First-principles data

InAlSe₂ in I4/mcm was studied in HSE06, where its theoretical band gap equals 0.00 eV.
SbTe₂ in C2/m was studied in HSE06, where its theoretical band gap equals 0.42 eV.
K2PbTe2 in P21/c was studied in HSE06, where its theoretical band gap equals 1.69 eV.
BaCrTeO₆ in C2 was studied in HSE06, where its theoretical band gap equals 2.91 eV.
Within r2SCAN, Ti₅ZnSb₂ in I4/mcm is found to have a theoretical band gap of 0.00 eV.
Within HSE06, AgCd₂GaS₄ in I-42m is found to have a theoretical band gap of 2.13 eV. When AgCd2GaS4 (Pmn21) is measured, the band gap is 2.15 eV (300 K).
Within HSE06, ZrGeO₄ in I4₁/amd is found to have a theoretical band gap of 6.37 eV.
Within HSE06, TaXe₁₅N₁₆H₁₆O₄₈F₃₂ in Cm is found to have a theoretical band gap of 2.65 eV.
Within DD-r²SCANH with spin-orbit coupling, Mg₂TeSe in R3m is found to have a theoretical band gap of 3.14 eV.
Within r²SCAN+rVV10, K₂CuSb in Cmcm is found to have a theoretical band gap of 1.31 eV.
Cu₂MgSiSeS₃ in Pmn2₁ was studied in HSE06, where its theoretical band gap equals 2.73 eV.
Within r²SCAN+rVV10, NaMo₃Te₃ in P6₃/m is found to have a theoretical band gap of 0.00 eV.